Computed values

Within PET-OMAD-S (machine-learned potential), InAlAsSb [Pmm2] (at 2 GPa) is found to have a volume of 21.8 A^3/atom. rhombohedral Y2O3 [R-3c] (-2.4% biaxial strain parallel to (11-20)) was studied in WC, where its volume equals 13.9 A^3/atom. When unstrained Y2O3 (Ia-3) is measured, the volume is 14.90 Å³/atom (295 K, diffraction). Within revPBE, a two-dimensional crystal of Mo2WS4TeSe (remark: doubtful) is found to have an electron affinity (EA) of 3.41 eV. hexagonal GaInSc2O6 [P-6m2] was studied in rSCAN, where its CBM effective mass equals 0.41 m_e. Al2B2N3As [Pmm2] was studied in PBE+D3(BJ), where its ΔEf equals -0.35 eV per atom. cubic Ti4CdMgO8 [F-43m] (lattice fixed to that of MgNiTi4O8) was studied in DFT-PBE, where its average DOS within approximately ±0.4 eV of the Fermi level equals 0.495 states/eV per atom, its spin polarization near EF equals 2.42 % and its maximum atom-resolved spin moment equals 0.465 Bohr magnetons. NiCu3 [R-3m] (-1% biaxial strain in the (0001) plane) was studied in DFT (LDA), where its volume equals 10.4 A^3/atom. monoclinic ordered In0.75Al0.25N [Pm] (uniaxial strain ε = -2% along [100]) was studied in DFT (LDA), where its theoretical minimum direct band gap equals 0.491 eV. rhombohedral MgGeN2 [R3m] was studied in AM05, where its volume equals 12.3 A^3/atom. hexagonal Co9Li5As7 [P-6] was studied in DFT-PBE, where its maximum atom-resolved spin moment equals 0.010 Bohr magnetons. Within DFT-r2SCAN, CsAsCl4 [Cmmm] (remark: doubtful) is found to have a CBM effective mass of 0.77 m_e. trigonal VBr2 [P-3m1] was studied in DFT (LDA) (remark: not the ground state), where its single-crystal elastic constant C44 equals 9.01 GPa, its maximum atom-resolved spin moment equals 3.122 Bohr magnetons and its Hill-averaged Poisson ratio equals 0.274. Within WC, a two-dimensional crystal of ZrHfSe2Te2 is found to have a work function of 5.06 eV. Within EAM (force field), Au [Fm-3m] (+4.5% biaxial strain in the (001) plane) is found to have a volume of 16.8 A^3/atom. When unstrained Au (Fm-3m) is measured, the volume is 16.96 Å³/atom (diffraction). tetragonal BaFe2As2 [I4/mmm] (-1.5% biaxial strain in the (001) plane) was studied in DFT-PBE (remark: doubtful), where its average DOS within approximately ±0.2 eV of the Fermi level equals 0.718 states/eV per atom, its elastic strain energy equals 3.549 meV atom⁻¹ and its half-trace of the in-plane stress tensor (compression negative) equals -1.781 GPa. Within DFT (LDA), hexagonal GaInAl2O6 [P-6m2] (at 6 gigapascals) is found to have a theoretical band gap of 2.22 eV.